First-principles data

r2SCAN meta-GGA run on GdTi4Fe5 in P4/m, tetragonal finished: largest atomic magnetic moment = 7.40 Bohr magnetons, magnetisation μ_0M = 0.20 T, modulus of the electron spin polarization P(E_F) = 42 %
r2SCAN+U run on NiMnPtO5 in Cc, monoclinic (remark: the magnetic order is undecided) finished: largest atomic magnetic moment = 2.57 Bohr magnetons, magnetisation μ_0M = 0.00 T, magnetic energy difference ΔE = E_other − E_FM (lowest-energy other order) = -3.9 meV per magnetic atom
r2SCAN+U run on FeF3 in P42/mnm, tetragonal finished: largest atomic magnetic moment = 4.07 Bohr magnetons, magnetisation μ_0M = 0.00 T, magnetic energy difference ΔE = E_other − E_FM (lowest-energy other order) = -92 meV per magnetic atom [experimental value: FeF3 (Fd-3m): ordered moment 3.32 μB (for Fe, by neutron scattering); FeF3 (R-3c): saturation magnetisation 0.004 T (300 K)]
r2SCAN+rVV10 run on Li4MnTiTa3S9 in R3m, rhombohedral finished: largest atomic magnetic moment = 3.85 Bohr magnetons, magnetisation μ_0M = 0.00 T, modulus of the electron spin polarization P(E_F) = 0.00 %, magnetic energy difference ΔE = E_other − E_FM (lowest-energy other order) = -145 meV per magnetic atom